- AlB2-type chromium diboride, (0001)-plane biaxial strain: +1%: HSEsol density of electronic states g(E) within roughly 0.2 eV on either side of the Fermi level 0.174 states/eV per atom, spin polarization around the Fermi energy 13.39 %, highest spin moment of any atom 2.374 μB [lab value: unstrained CrB2 (hexagonal C32 (AlB2-type), P6/mmm): ordered moment = 0.5 μB (single crystal, for Cr, neutron scattering)]
- TiSe5 in Cmcm: HSE06+D3(BJ) calculated E_gap 0.00 eV
- NCl in Fm-3m: rev-vdW-DF2 ρ 3.293 g cm⁻³, average nearest-neighbor distance ⟨dNN⟩ 2.319 Å, a 4.638 Å, closest interatomic contact involving nitrogen 2.319 Å
- VTiO4 in I41md, uniaxial [100] strain of +1%: r²SCAN (remark: doubtful: the reference from which the result counts may be unsound) E_strained − E_unstrained 0.819 meV per atom
- cadmium pyroarsenate in P-1: MACE-MPA-0 (machine-learned potential) modulus of rigidity (Hill average) 30.59 GPa, VRH Young's modulus 82.02 GPa, ν (Hill average) 0.341, isotropic aggregate VP 5.000 km s⁻¹, shear sound speed (polycrystalline) 2.458 km s⁻¹, Debye temperature from elastic constants 336.9 K
- Al2SiO5 in Cmcm, in the Al2TiO5 lattice: SCAN+rVV10 conduction-band effective mass 0.38 m0
- Bi2Cu3KRb2 in R-3m: HSE12 E_onset (α = 10 μm⁻¹) 2.384 eV, spectral reflectance at 589 nm 30.48 %, index of refraction n for 589 nm light 3.465, extinction coefficient κ (λ = 589 nm) 0.018, index of refraction n for 193 nm light 1.065, extinction coefficient κ (λ = 193 nm) 1.571
- ilmenite nickel(II) titanate, at p = 8 GPa: r²SCAN total magnetic moment per atom 0.40 μ_B/atom [lab value: NiTiO3 (R-3) at ambient pressure: saturation moment per atom = 0.446 μB (in a saturating field, 1.5 K, pulsed-field magnetisation)]